Within GGA-PBE, the (100) face of orthorhombic TiSiO₄ (titanium orthosilicate) (Cmmm, #65) (slab thickness = 9.4 Å) is found to have an IP of 7.47 eV.
The (100) face of monoclinic MgGeO₃ (magnesium metagermanate) (C2/m, #12) (slab thickness = 21.3 Å) was studied in WC (remark: doubtful: it includes the strain energy of another functional's geometry), where its surface energy σ equals 1.06 J/m^2.
Within LDA, tetragonal KFeF₃ (potassium iron(II) fluoride) (I4/mcm, #140) is found to have an electronic DOS in a window of about ±0.4 eV centered on the Fermi energy of 0.647 states/eV per atom, a spin polarisation of the electronic states near the Fermi level of -99.98 % and a largest local magnetic moment (spin contribution) of 3.634 μ_B. Experimentally, KFeF3 (Pm-3m) has an ordered moment of 4.42 μB (for Fe).
Within GGA-PBE, tetragonal intermetallic Rh₂NiPtPb₈ (P422, #89) is found to have an isotropic aggregate VP of 2.926 km s⁻¹, a speed of sound (shear waves, polycrystal) of 1.405 km s⁻¹ and a Debye temperature from elastic constants of 165.1 K.
The neutral point defect Te_{Al} (site 1 of 2) in defect chalcopyrite CdAl₂Te₄ (I4̄, #82) (35-site supercell, all Δμ = 0 relative to the elemental phases) was studied in PET-OMat-S (machine-learned potential), where its formation energy E_f equals 2.62 eV.
Within r²SCAN, the point defect B_{Si} (site 1 of 3) in monoclinic ordered Ge₁.₅Si₁.₅N₄ (Pm, #6) (1-in-6 replacement) (remark: doubtful: it includes the strain energy of another functional's geometry) is found to have a substitutional energy of 3.54 eV.
wurtzite Si₀.₅Ge₀.₅ (P6₃mc, #186) was studied in GFN1-xTB (tight binding), where its bulk elastic modulus equals 76 GPa.
Within PBE+D3(BJ), the point defect P_{Se} in hexagonal MoSe₂ (molybdenum diselenide) (P6₃/mmc, #194) (25% P doping, -3% biaxial strain in the (0001) plane) is found to have a lattice parameter along the a axis of 3.180 Å, a c-axis lattice parameter of 12.42 Å, a mean dopant-site bond length (CN = 3) of 2.422 Å and a lattice volume change on a per-atom basis of -3.442 %.
Within r²SCAN, trigonal InBP₂ (P3m1, #156) is found to have a lattice parameter along the a axis of 3.643 Å and a c-axis lattice parameter of 6.309 Å.
Within GGA-PBE, trigonal intermetallic FeNi₂Al₃ (P3̄m1, #164) (remark: doubtful: it includes the strain energy of another functional's geometry) is found to have a ΔH_mix relative to FeAl (Pm3̄m) and NiAl (Pm3̄m) of 10.13 meV per atom.
Within GGA-PBE, the point defect P_{Ge} (site 3 of 5) in orthorhombic ordered Sn₀.₅Ge₀.₅ (Imm2, #44) (1-in-15 replacement) (remark: doubtful: it relaxed to a cell whose proportions differ from the given one's by over 8%) is found to have a substitutional energy of 0.27 eV.
Within PBE+D3(BJ), a two-dimensional structure of orthorhombic ordered WS₁.₅Te₀.₅ (Pmn2₁, #31) (1-layer) is found to have a calculated bandgap energy of 1.61 eV.